First-principles data

WC gives BaPd2In5 in Immm, orthorhombic a calculated band gap of 0.00 eV.

SCAN predicts that KMoOsO6 in P312 has a calculated band gap of 0.24 eV.

PBE0-1/3 gives Li4CdN2 in C2/m, monoclinic ((0001) in-plane biaxial strain of -2.4%) a calculated band gap of 2.60 eV.

PBEsol0 predicts that Cu3VSe2Te2 in Cmm2 (P1 order) has a calculated band gap of 2.02 eV.

hybrid DFT (HSE06) predicts that Sr2LuNbO6 in C2/m (on the lattice of Sr2LaNbO6) has a calculated band gap of 4.64 eV.

PBEsol+DMFT predicts that CoAg2Al2 in Imm2, orthorhombic has a calculated band gap of 0.00 eV.

Experimentally, unstrained Pt3In (Cu3Au type, Pm-3m) has a band gap of 0 eV (a metal, no gap). hybrid DFT (HSE06) gives Pt3In in I4/mmm, tetragonal (ε = +2.4% along [110], all other strain components zero) a calculated band gap of 0.00 eV.

DFT-PBEsol predicts that Ca2MgNi4Ga3 in P-4m2, tetragonal has a calculated band gap of 0.00 eV.

HISS gives HfZrCr4 in P-3m1, trigonal a calculated band gap of 0.00 eV.

DFT-PBEsol predicts that SnSiO4 in Cc, monoclinic has a calculated band gap of 2.99 eV.

HSE03 predicts that IrAg2Cu2Al5 in Cm has a calculated band gap of 0.00 eV.

TM predicts that V10Os in C2/m, monoclinic (remark: doubtful: the cell isn't fully relaxed) has a calculated band gap of 0.00 eV.

MS1 gives K2CdCl4 in C2/m a calculated band gap of 4.24 eV.

When Al0.2Ga0.8Sb (alloy, F-43m) is measured, the band gap is 0.94 eV (300 K, cast ingot, p-type 8.6e17 to 2.8e18 cm-3, optical). DFT (r2SCAN) predicts that Ga4AlSb5 in Cm, monoclinic has a calculated band gap of 0.51 eV.

DFT (r2SCAN) predicts that MgCd3Te4 in Amm2, orthorhombic has a calculated band gap of 1.51 eV.

DFT-PBEsol gives RbCoO2 in P6_3/mmc, hexagonal (remark: doubtful) a calculated band gap of 0.81 eV.

DFT-PBEsol gives Hf2SnSiO8 in Imm2, orthorhombic a calculated band gap of 2.48 eV.

DFT (r2SCAN) predicts that YCd2Ga2 in I4/mmm, tetragonal has a calculated band gap of 0.00 eV.

As measured, unstrained Bi2S3 (Pnma) has a band gap of 1.3 eV (298 K). PBEsol+D3(BJ) predicts that bismuthinite (Bi2S3) ((100) in-plane biaxial strain of +3%) has a calculated band gap of 1.25 eV.

TASK gives TeSe3O in P1, triclinic (at 4 gigapascals) a calculated band gap of 1.12 eV.

HSE12s gives spinel CuCr2Te4 (all spins aligned parallel) a calculated band gap of 0.00 eV.

DD-RSH-CAM gives MgHg2ZnTe4 in P-4m2, tetragonal (uniaxially strained by +1% along [001]) a calculated band gap of 1.29 eV.

In the lab, RuGa2 (Fddd) shows a band gap of 0.42 eV. PBEsol+DMFT predicts that RuGa2 in Fddd, orthorhombic has a calculated band gap of 0.00 eV.

Measurements on unstrained BN (3-layer polytype, R3m) find an optical gap of 5.95 eV (8 K, micro-photoluminescence). DD-RSH-CAM predicts that rhombohedral BN (+4.5% shear deformation between [1-100] and [11-20]) has a calculated band gap of 6.42 eV.

HSE06+D3 predicts that C16H4Cl4N4 in P-1, triclinic has a calculated band gap of 2.36 eV.

MS-B86bl gives TiIrCo4 in F-43m, cubic (uniaxially strained by +2.4% along [001]) (remark: doubtful) a calculated band gap of 0.00 eV.

HSE06+D3 predicts that MgAl2GeO6 in P-3m1 (-2.4% biaxial strain in the (0001) plane) has a calculated band gap of 2.33 eV.

DFT-PBEsol gives Ca2Au2Cu3 in C2/m, monoclinic (uniaxially strained by -1.2% along [001]) a calculated band gap of 0.00 eV.

rev-vdW-DF2 predicts that Hf4SnS4Se6 in P3m1, trigonal (ε = +3% along [1-100], all other strain components zero) has a calculated band gap of 0.27 eV.

rev-vdW-DF2 gives WOBr2I2 in P-1, triclinic (ordering with P-1 symmetry, 71% of pairs unlike) a calculated band gap of 0.29 eV.

HISS gives CaLaGdCu6 in P6_3/mmc, hexagonal a calculated band gap of 0.00 eV.

vdW-DF2 gives Mg7Tl in P-6m2, hexagonal a calculated band gap of 0.00 eV.